Calculated properties

RbTbSe2 in R-3m (on the r2SCAN+rVV10 structure) was studied in G₀W₀@HSE06 (remark: 4f levels left out), where its theoretical minimum direct energy gap equals 4.47 eV.
lithium triniobate (LiNb3O8) in P21/c was studied in DFT (r2SCAN), where its static ε_r equals 34.3. In experiments on it, the static permittivity is 34.
thorium oxytelluride (ThOTe) in P4/nmm (on the r2SCAN structure) was studied in DD-r²SCANH with spin-orbit coupling (remark: it relaxed far from the starting structure), where its theoretical minimum direct energy gap equals 1.37 eV. In experiments on it, the optical gap is 1.45 eV (at an unstated temperature, by optical absorption, on a single crystal).
wurtzite CdSe in P63mc (on the r2SCAN+rVV10 structure) was studied in r²SCAN+rVV10 with independent particles and r²SCAN+rVV10's gap, where its optical permittivity ε_opt equals 6.63. Experiment gives it an electronic permittivity of 6.1.
rubidium tetrachlorocuprate (Rb2CuCl4) in Cmce was studied in PBEsol, Reuss's bound, as under hydrostatic pressure, where its compression modulus equals 15 GPa.
TlHgCl3 in Pnma was studied in r²SCAN0, where its E_form equals -1.01 eV per atom.
potassium magnesium carbonate (K2Mg(CO3)2) in R-3m was studied in MS2, Reuss's bound, as under hydrostatic pressure, where its compression modulus equals 51 GPa. Experiment gives it a bulk modulus of 57 GPa (single crystal, synchrotron single-crystal XRD in a diamond-anvil cell).
orthorhombic perovskite neodymium scandate was studied in r²SCAN+D3, where its isotropic shear modulus equals 89.9 GPa, its Young's modulus (isotropic average) equals 231 GPa, its orientation-averaged Poisson's ratio equals 0.284, its elastic stiffness c11 equals 292 GPa, its elastic stiffness c12 equals 118 GPa and its elastic stiffness c13 equals 135 GPa.